First-principles data

Formula  Functional  Mean atomic volume [Å3/atom]  observed
layered hexagonal MoMgN$_2$  AM05  9.7  volume = 9.68 Å³/atom (298 K, diffraction)